We ran hybrid DFT (HSE06) on Ga₄AlNP₄ [No. 160] (-4.5% biaxial strain in the (0001) plane) and found that its calculated minimum direct band gap is 0.591 eV, its strain energy per atom is 54.78 meV atom⁻¹ and its mean in-plane stress (negative in compression) is -11.35 GPa. We ran SCAN on In2Al5P3As4 [R3m] (at 4 GPa) and found that its calculated minimum direct band gap is 1.641 eV. When corundum-type Ta₂Mg₄O₉ is calculated with rev-vdW-DF2, the calculated minimum direct band gap is 4.342 eV. We ran DFT (PBEsol) on WZnBa₂O₆ [No. 225] and found that its calculated minimum direct band gap is 3.109 eV. We ran QSGW on ordered Ge₀.₅Si₀.₅O₂ [No. 65] (on the lattice of SnSiO4) and found that its calculated minimum direct band gap is 4.821 eV. When C12H8AgN5O3 [C2] is calculated with SOGGA11, the calculated minimum direct band gap is 1.439 eV. We ran HISS+SOC on skippenite (Bi2Se2Te) [R-3m] and found that its calculated minimum direct band gap is 0.234 eV. In the lab, Bi2Se2Te (alloy, R-3m) shows a band gap of 0.25 eV (ARPES at 10-80 K). When Ga₃Al₂N₃As₂ [No. 5] (-3% biaxial strain in the (001) plane) is calculated with GLLB-SC, the calculated minimum direct band gap is 2.164 eV.